DFT results

- ThTlF5 [Amm2, No. 38]: HSE06 cell volume per atom 18.5 Å^3/atom
- tetragonal Ti2BiKO6 [P4mm, No. 99]: r²SCAN cell volume per atom 11.9 Å^3/atom
- VBO3 [P6_322, No. 182]: PBE cell volume per atom 9.2 Å^3/atom; vs measured: VBO3 (R-3c): volume 8.64 Å³/atom (diffraction)
- MnCN2 [Pnnm, No. 58]: r²SCAN cell volume per atom 10.9 Å^3/atom
- Mn2CuF6 [P-1, No. 2]: r²SCAN+U cell volume per atom 12.4 Å^3/atom
- CrAsO4 [I41md]: r²SCAN+rVV10 cell volume per atom 9.5 Å^3/atom
- TiAlCsO4 [C2/m, No. 12]: PBEsol cell volume per atom 18.4 Å^3/atom
- BiMgCs [P4/nmm, No. 129]: PBE cell volume per atom 39.9 Å^3/atom
- orthorhombic perovskite VScO3: r²SCAN cell volume per atom 10.2 Å^3/atom
- NaSe [P-6m2]: r²SCAN cell volume per atom 26.0 Å^3/atom
- Ar4CsKTe [R3m, No. 160]: r²SCAN cell volume per atom 49.6 Å^3/atom
- FeCu3S4 [P2_1/m, No. 11]: PBE cell volume per atom 17.3 Å^3/atom
- HT-CoLiO2, spin-unpolarized: r²SCAN+U cell volume per atom 8.0 Å^3/atom; vs measured: CoLiO2 (R-3m): volume 8.06 Å³/atom (diffraction)
- Ca5Ir2N6 [I4/mmm]: PBE cell volume per atom 15.7 Å^3/atom
- SnBr2 [P4_322, No. 95]: r²SCAN+rVV10 cell volume per atom 35.4 Å^3/atom
- TiIn2Cl6 [Fm-3m, No. 225]: HSEsol cell volume per atom 25.3 Å^3/atom
- Tc2CoO8 [C2/c, No. 15]: r²SCAN cell volume per atom 14.5 Å^3/atom
- HgSr2P2 [I4/mmm, No. 139]: r²SCAN+rVV10 cell volume per atom 30.6 Å^3/atom
- Co2FeB [Cmcm, No. 63]: PBE cell volume per atom 9.5 Å^3/atom
- YbSb2O4Br [P4/mmm, No. 123]: r²SCAN cell volume per atom 16.1 Å^3/atom
- HfAg2Cs2Te4 [P4_2/mcm, No. 132]: PBE cell volume per atom 38.4 Å^3/atom
- HB3O5 [P2_1/c, No. 14]: r²SCAN cell volume per atom 11.4 Å^3/atom
- MnReSi [P-62m, No. 189]: r²SCAN cell volume per atom 13.6 Å^3/atom
- AgBiOI2 [P21/m]: PBEsol cell volume per atom 25.8 Å^3/atom